Computed values

rhombohedral Lu1 Mg1 Ni9 Y1 (R3m) was studied in optB88-vdW (remark: doubtful), where its magnetization M equals 0.11 μB/atom.

Within DFT (LDA), a (11-20)-oriented trigonal Cr1 I6 Tl1 V1 surface (P312) (10.6 Å slab) is found to have a magnetization M of 0.67 μB/atom.

a (001)-oriented orthorhombic Mn1 Ni5 Zn6 surface (Immm) (11.3 Å slab) was studied in DFT (r2SCAN), where its magnetization M equals 0.31 μB/atom.

a (001)-oriented monoclinic Cr1 Nb1 Te5 surface (P2₁/m) (20.1 Å slab) was studied in DFT (r2SCAN), where its magnetization M equals 0.42 μB/atom.

cubic Fe1 Ga1 Mn1 Ni1 (F-43m) was studied in DFT (LDA), where its magnetization M equals 1.00 μB/atom. Measurements on it find a saturation moment per atom of 0.8625 μB (5 K, SQUID magnetometry).

a (100)-oriented monoclinic Co1 S4 Ti2 surface (C2/m) (16.4 Å slab) was studied in DFT (r2SCAN), where its magnetization M equals 0.34 μB/atom.

Within r2SCAN+rVV10, the (100) surface of V2MoO6 (P42/mnm) (9.3 Å film) is found to have a magnetization M of 0.33 μB/atom.

a (010)-oriented triclinic Ba1 F8 Sn2 V1 surface (P-1) (11.0 Å slab) was studied in HISS, where its magnetization M equals 0.25 μB/atom.